Computed values

Task: estimate the r²SCAN result for LuInV2O8 (I-4).
Answer: highest phonon frequency at q = 0 for the cell used in the calculation 835.8 cm-1 and ΔH_mix relative to LuVO4 (I41/a) and InVO4 (I41/a) 2.737 meV/atom

Task: estimate the HSE result for NiPt3Al8 (Pm-3m).
Answer: calculated energy gap 0.00 eV

Task: estimate the GGA-PBEsol result for Ga2AlN2As (Cm).
Answer: bulk elastic modulus 131 GPa

Q: What does GW (G₀W₀@PBEsol) give for monoclinic H2CdO2?
A: The calculated energy gap is 3.32 eV.
Measurements on H2CdO2 (P-3m1) find a band gap of 4.45 eV (nanostructure, 40 nm, optical absorption).

Task: estimate the HSE result for Ni2In (Fd-3m).
Answer: ΔHf 0.04 eV/atom

Task: estimate the rVV10 result for HfSnS4 (P-3m1) (1 + 1 superlattice) (remark: doubtful).
Answer: mean κ_lat (T = 300 K) 8.021 W m⁻¹ K⁻¹ and direction-averaged lattice contribution to the thermal conductivity at 300 K with every element isotopically pure 8.131 W m⁻¹ K⁻¹

Q: What does HSE give for Au2PtIn (I4/mmm)?
A: The density of states within about 0.2 eV of the Fermi energy is 0.305 states/eV per atom and the ⟨vF⟩ is 11.67 10⁵ m/s.

Task: estimate the GGA-PBEsol result for ZrAgZn2 (P4/mmm).
Answer: elastic modulus C33 119.5 GPa, elastic modulus C44 77.86 GPa, orientationally averaged unscreened plasma frequency 4.550 eV, ab-plane unscreened plasma frequency 4.057 eV, Drude ħω_p (c-axis component) 5.402 eV and directionally averaged resistivity–mean free path product 10.81 10⁻¹⁶ Ω m²

Task: estimate the HSE result for Ti3IrCo2 (P4/mmm) (remark: doubtful).
Answer: volume 14.0 A^3/atom

Q: What does r²SCAN give for LaYV2O8 (I-4m2) (at 12 gigapascals)?
A: The length of lattice vector a is 7.080 angstrom, the c is 6.302 angstrom, the mass density is 4.811 g/cm3, the mean nearest-neighbour distance is 1.791 angstrom, the smallest first-neighbour distance of lanthanum is 2.321 angstrom and the d_max from La to its first coordination shell is 2.502 angstrom.

Q: What does r²SCAN give for LaAu4Pd (F-43m)?
A: The ρ(300 K) is 52.7 micro-ohm cm.

Task: estimate the rSCAN result for CdInAsS (R3m) (remark: doubtful: it includes the strain energy of another functional's geometry).
Answer: ΔHf -0.58 eV/atom